First-principles data

Compound & Symmetry & Case & Theory & Remark & Result & experiment \\
\hline
HfSn2S6 & P-31m, no. 162 & - & DFT-LDA & - & volume 22 Å³ per atom & - \\
Li2GaBTe4 & I-4, no. 82 & - & GGA-PBEsol & without LO-TO splitting & highest zone-center phonon frequency 519 cm⁻¹ & - \\
hafnium zirconate & Cmmm, no. 65 & ε_biax = +1% in the (100) plane & PET-MAD-S 1.6 (machine-learned potential) & - & energy relative to the unstrained cell 4.269 meV/atom; mean in-plane stress, positive in tension 5.316 GPa & - \\
PtTiNb2S8 & P3m1, no. 156 & - & HSE06+D3(BJ) & - & computed band gap 0.0 eV & - \\
ZrSSe & P21/m & +0.75% biaxial strain in the (100) plane & GW (G0W0 from PBE) & - & computed band gap 1.5 eV & unstrained ZrSSe (alloy, P-3m1): band gap 1.32 eV (optical absorption) \\
Mg2SeTe & R3m, no. 160 & - & vdW-DF-cx & - & volume 31 Å³ per atom & - \\
LiAlS2 & P-3m1 & - & HSE & - & mean electron effective mass 0.42 electron masses & - \\
CdAl4As4S & R3m, no. 160 & ε_biax = +0.75% in the (0001) plane & HSE & - & computed smallest direct gap 2.387 eV & - \\
CoCu2 & P-62m & - & PET-OMat-S (machine-learned potential) & - & formation energy 0.2 eV per atom & - \\
La2ScAg3 & P4/mmm & on the lattice of Ca2ScAg3 & GGA-PBEsol & - & resistivity times mean free path, ρλ (along c) 15.81 10⁻¹⁶ Ω m² & - \\
TiGe2O6 & P-31m & on the lattice of ZrGe2O6 & r2SCANh & - & computed smallest direct gap 3.345 eV & - \\
AlB2-type zirconium boride & P6/mmm, no. 191 & ε_biax = -0.5% in the (10-10) plane & MACE-MPA-0 (machine-learned potential) & - & lowest optical phonon at the zone centre (negative if imaginary) 409.6 cm⁻¹ & - \\
CuBiS2 & R-3m & - & SCAN+rVV10 & - & computed smallest direct gap 1.527 eV & CuBiS2 (Pnma): band gap 1.65 eV (approximate value) \\
Na4Be4As3P & I4mm, no. 107 & - & GGA-PBEsol & - & mean electronic relative permittivity 8.192; long-wavelength refractive index (mean over directions) 2.862 & - \\
MgTi2Pt3 & P4/mmm & - & r²SCAN & - & density 12.70 g/cm³; mean distance to the nearest neighbour 2.744 Å; lattice constant a 2.857 Å; lattice constant c 11.30 Å; mean distance from the Pt site to its 12 nearest neighbours 2.794 Å & - \\
SrCaRu2Si2 & P4mm, no. 99 & - & r²SCAN & - & lattice constant a 4.270 Å; lattice constant c 7.084 Å; density 4.962 g/cm³; mean distance to the nearest neighbour 2.625 Å; mean distance from Si to its 4 nearest neighbours 2.398 Å & - \\
SrVO2 & R-3m, no. 166 & - & GGA-PBEsol & not the ground state & volume 12 Å³ per atom & - \\
MgCd2HgS4 & Amm2 & - & r²SCAN & - & lowest optical phonon at the zone centre (negative if imaginary) 26.97 cm⁻¹ & - \\
MoB2 & Pmmn & - & BEEF-vdW & - & bulk modulus 282 GPa & MoB2 (R-3m): bulk modulus 299 GPa (powder, synchrotron XRD in a diamond anvil cell) \\
hcp elemental thallium & - & - & GGA-PBEsol & without LO-TO splitting & highest zone-center phonon frequency 89 cm⁻¹ & - \\
Cs2AuCl & Cmcm & +1.2% biaxial strain in the (001) plane & HSE & - & longest distance from Cs to its first shell of neighbours 3.692 Å; strain normal to the (001) plane -1.014 % & - \\
zinc-blende ZnS & F-43m & - & PBEsol+D3(BJ) & - & volume 19 Å³ per atom & volume 19.09 Å³/atom (diffraction) \\
MgZn3Y2Si4 & Fmmm, no. 69 & - & HSE12 & - & volume 18 Å³ per atom & - \\
NaAgSeTe2 & C2/c, no. 15 & - & HSE & - & formation energy -0.3 eV per atom & - \\
BaLaZn2Si2 & P-3m1, no. 164 & ε_biax = +2% in the (0001) plane & GGA-PBEsol & - & volume 24 Å³ per atom & - \\
wurtzite gallium monoarsenide & P63mc, no. 186 & shear strain of +2.25% between the [0001] and [11-20] directions & mBJ & - & computed band gap 1.4 eV & unstrained GaAs (phase not stated): band gap 1.43 eV (E0 gap) \\
MgPt6Sn & P4/mmm, no. 123 & - & HSE03+SOC & - & computed band gap 0.0 eV & - \\
SnPb3STeSe2 & Pmm2, no. 25 & +2% axial strain in the [100] direction & GGA-PBEsol & - & energy relative to the unstrained cell 1.718 meV/atom; uniaxial stress, positive in tension 0.942 GPa & - \\
MgHf2O5 & Cmcm, no. 63 & - & MACE-MPA-0 (machine-learned potential) & - & formation energy -3.5 eV per atom & - \\
aluminium antimonide & F-43m, no. 216 & (110) plane strained biaxially by +2.4%, remaining dimensions unchanged & rSCAN & - & computed band gap 1.3 eV & unstrained AlSb (sphalerite, F-43m): band gap 1.6 eV (298 K) \\
BaBi2ZrO6 & R-3, no. 148 & - & HISS+SOC & - & computed band gap 4.1 eV & - \\
AlB2-type vanadium diboride & - & shear strain of +1.5% between the [0001] and [1-100] directions & PET-MAD-S 1.6 (machine-learned potential) & without LO-TO splitting & highest zone-center phonon frequency 898 cm⁻¹ & - \\